Simulation summary

compound & symmetry & system & method & remark & result & observed \\
\hline
ScIn$_{3}$O$_{6}$ & R3 & -0.75% (0001) biaxial strain & PBEsol & - & lattice parameter a 5.423 Å; c lattice constant 14.62 Å; crystallographic density D$_{x}$ 6.494 g/cm^3; average nearest-neighbor distance ⟨d$_{NN}$⟩ 2.097 Å; shortest O–neighbor distance in the first coordination shell 2.061 Å; maximum distance from O to its first-shell neighbors 2.268 Å & - \\
Cu2ScAlO4 & P-6m2 & +3% biaxial strain in the (11-20) plane & PBEsol & - & lattice parameter a 3.081 Å; c lattice constant 23.41 Å; crystallographic density D$_{x}$ 4.662 g/cm^3; average nearest-neighbor distance ⟨d$_{NN}$⟩ 1.918 Å; shortest Sc–neighbor distance in the first coordination shell 2.080 Å; maximum distance from Sc to its first-shell neighbors 2.105 Å & - \\
Al$_{4}$CuPtIr$_{2}$ & Pm & -1% [100] uniaxial strain & PBE & - & lattice parameter a 5.325 Å; lattice parameter b 2.896 Å; c lattice constant 7.789 Å; crystallographic density D$_{x}$ 10.86 g/cm^3; average nearest-neighbor distance ⟨d$_{NN}$⟩ 2.585 Å; shortest Cu–neighbor distance in the first coordination shell 2.652 Å & - \\
TiSnBa$_{2}$O$_{6}$ & P4/mmm & initial space group P4/mmm & PBE & - & lattice parameter a 4.102 Å; c lattice constant 8.163 Å; crystallographic density D$_{x}$ 6.495 g/cm^3; average nearest-neighbor distance ⟨d$_{NN}$⟩ 2.183 Å; shortest interatomic distance involving Sn 2.051 Å & - \\
beta-PtI$_{2}$ & P2$_{1}$/c & - & rev-vdW-DF2 & - & lattice parameter a 6.694 Å; lattice parameter b 8.559 Å; c lattice constant 6.883 Å; crystallographic density D$_{x}$ 7.780 g/cm^3; average nearest-neighbor distance ⟨d$_{NN}$⟩ 2.625 Å; cell angle beta (conventional cell) 103.6 degrees & density = 7.65 g/cm³ \\
Pb2TiSnO6 & Pmm2 & - & PBEsol & - & lattice parameter a 3.998 Å; lattice parameter b 7.935 Å; c lattice constant 4.146 Å; crystallographic density D$_{x}$ 8.548 g/cm^3; average nearest-neighbor distance ⟨d$_{NN}$⟩ 2.048 Å & - \\
spinel Co$_{2}$SiO$_{4}$ & - & under an applied pressure of 12 GPa & PBE & - & lattice parameter a 8.014 Å; crystallographic density D$_{x}$ 5.419 g/cm^3; average nearest-neighbor distance ⟨d$_{NN}$⟩ 1.761 Å; shortest Si–neighbor distance in the first coordination shell 1.642 Å; maximum distance from Si to its first-shell neighbors 1.642 Å; relative volume change -5.183 % & Co2SiO4 (spinel, Fd-3m): a = 8.14 Å (high-pressure phase); Co2SiO4 (γ (spinel), Fd-3m) at ambient pressure: density = 5.173 g/cm³ (296 K, X-ray diffraction) \\
W3MoO12 & I4mm & -2% biaxial strain in the (001) plane & PBEsol & - & lattice parameter a 7.374 Å; c lattice constant 8.047 Å; crystallographic density D$_{x}$ 6.372 g/cm^3; average nearest-neighbor distance ⟨d$_{NN}$⟩ 1.807 Å; shortest O–neighbor distance in the first coordination shell 1.722 Å; maximum distance from O to its first-shell neighbors 1.880 Å & - \\
Ni$_{7}$Co$_{2}$Fe$_{2}$Mn & Pmmm & - & PBE & - & lattice parameter a 3.531 Å; lattice parameter b 3.591 Å; c lattice constant 10.59 Å; crystallographic density D$_{x}$ 8.602 g/cm^3; average nearest-neighbor distance ⟨d$_{NN}$⟩ 2.479 Å; shortest Fe–neighbor distance in the first coordination shell 2.446 Å & - \\
SnGeSiO$_{6}$ & P2 & - & PBE & - & lattice parameter a 5.420 Å; lattice parameter b 6.054 Å; c lattice constant 5.548 Å; crystallographic density D$_{x}$ 3.271 g/cm^3; average nearest-neighbor distance ⟨d$_{NN}$⟩ 1.712 Å; cell angle beta (conventional cell) 118.4 degrees & - \\
TiSiC$_{2}$ & P3m1 & ordered P3m1 structure with 25% unlike-atom pairs & PBE & - & lattice parameter a 3.212 Å; c lattice constant 10.60 Å; crystallographic density D$_{x}$ 3.507 g/cm^3; average nearest-neighbor distance ⟨d$_{NN}$⟩ 1.942 Å & - \\
rhombohedral TiBaO$_{3}$ & R3m & +4.5% (0001) biaxial strain & PBEsol & - & lattice parameter a 5.912 Å; c lattice constant 6.883 Å; crystallographic density D$_{x}$ 5.575 g/cm^3; average nearest-neighbor distance ⟨d$_{NN}$⟩ 2.048 Å; shortest O–neighbor distance in the first coordination shell 1.864 Å; maximum distance from O to its first-shell neighbors 1.864 Å & unstrained TiBaO3 (P4mm): density = 6.017 g/cm³; unstrained TiBaO3 (R3m): a = 5.657, c = 6.957 Å (diffraction) \\
epsilon-FeSi & P213 & - & r²SCAN & - & lattice parameter a 4.405 Å; crystallographic density D$_{x}$ 6.524 g/cm^3; average nearest-neighbor distance ⟨d$_{NN}$⟩ 2.257 Å & a = 4.495 Å, density = 6.171 g/cm³ (FeSi type, X-ray) \\
BiRuO3 & R3c & -4.5% uniaxial strain along [0001] & PBEsol & - & lattice parameter a 5.803 Å; c lattice constant 11.86 Å; crystallographic density D$_{x}$ 10.32 g/cm^3; average nearest-neighbor distance ⟨d$_{NN}$⟩ 2.096 Å; shortest O–neighbor distance in the first coordination shell 2.031 Å; maximum distance from O to its first-shell neighbors 2.053 Å & - \\
Ni$_{2}$CoSi$_{6}$ & I4/mmm & - & PBEsol & - & lattice parameter a 3.785 Å; c lattice constant 15.99 Å; crystallographic density D$_{x}$ 5.000 g/cm^3; average nearest-neighbor distance ⟨d$_{NN}$⟩ 2.302 Å; shortest Co–neighbor distance in the first coordination shell 2.298 Å; maximum distance from Co to its first-shell neighbors 2.298 Å & - \\
Ni$_{5}$Na$_{8}$O$_{10}$ & Cm & - & PBE+U & - & lattice parameter a 8.350 Å; lattice parameter b 13.87 Å; c lattice constant 5.685 Å; cell angle beta (conventional cell) 111.8 degrees & - \\
MoTi$_{4}$N$_{5}$ & R$\bar{3}$m & - & PBEsol & - & lattice parameter a 2.969 Å; c lattice constant 36.95 Å; crystallographic density D$_{x}$ 6.313 g/cm^3; average nearest-neighbor distance ⟨d$_{NN}$⟩ 2.102 Å & - \\
hexagonal La$_{2}$O$_{3}$ & - & -0.8% (0001) biaxial strain & PBEsol & - & lattice parameter a 3.879 Å; c lattice constant 6.106 Å; crystallographic density D$_{x}$ 6.799 g/cm^3; average nearest-neighbor distance ⟨d$_{NN}$⟩ 2.409 Å; shortest La–neighbor distance in the first coordination shell 2.338 Å; maximum distance from La to its first-shell neighbors 2.695 Å & unstrained La2O3 (hexagonal, P-3m1): a = 3.94, c = 6.13 Å, density = 6.51 g/cm³ (X-ray) \\
AlGd$_{3}$K$_{3}$As$_{4}$ & P6$_{3}$mc & - & PBE+U & - & lattice parameter a 10.30 Å; c lattice constant 6.892 Å & - \\
Al$_{4}$Cu$_{11}$Ag & P$\bar{4}$m2 & +0.5% (001) biaxial strain & PBE & - & lattice parameter a 3.708 Å; c lattice constant 15.19 Å; crystallographic density D$_{x}$ 7.274 g/cm^3; average nearest-neighbor distance ⟨d$_{NN}$⟩ 2.619 Å; shortest Cu–neighbor distance in the first coordination shell 2.614 Å; maximum distance from Cu to its first-shell neighbors 2.753 Å & - \\
ordered Sn$_{0.5}$Ge$_{0.5}$ & Imm2 & -1.2% (100) biaxial strain & PBEsol & - & lattice parameter a 4.361 Å; lattice parameter b 4.272 Å; c lattice constant 30.28 Å; crystallographic density D$_{x}$ 5.633 g/cm^3; average nearest-neighbor distance ⟨d$_{NN}$⟩ 2.598 Å; shortest Ge–neighbor distance in the first coordination shell 2.516 Å & - \\
SnWS$_{2}$Te$_{2}$ & Imm2 & +0.5% (100) biaxial strain & PBEsol & - & lattice parameter a 7.007 Å; lattice parameter b 8.340 Å; c lattice constant 11.43 Å; crystallographic density D$_{x}$ 6.185 g/cm^3; average nearest-neighbor distance ⟨d$_{NN}$⟩ 2.554 Å; shortest Sn–neighbor distance in the first coordination shell 2.628 Å & - \\
MoCrN$_{2}$ & P3m1 & - & PBE & doubtful & lattice parameter a 2.791 Å; c lattice constant 10.86 Å; crystallographic density D$_{x}$ 7.981 g/cm^3; average nearest-neighbor distance ⟨d$_{NN}$⟩ 2.086 Å; shortest N–neighbor distance in the first coordination shell 2.041 Å; maximum distance from N to its first-shell neighbors 2.213 Å & - \\
tetragonal ZrO$_{2}$ & - & -3.6% (110) biaxial strain & PBE & - & lattice parameter a 3.585 Å; c lattice constant 5.090 Å; crystallographic density D$_{x}$ 6.262 g/cm^3; average nearest-neighbor distance ⟨d$_{NN}$⟩ 2.079 Å; shortest O–neighbor distance in the first coordination shell 2.079 Å; maximum distance from O to its first-shell neighbors 2.079 Å & unstrained ZrO2 (P42/nmc): a = 3.592, c = 5.179 Å (diffraction); unstrained ZrO2 (tetragonal, P42/nmc): density = 6.1 g/cm³ (theoretical density) \\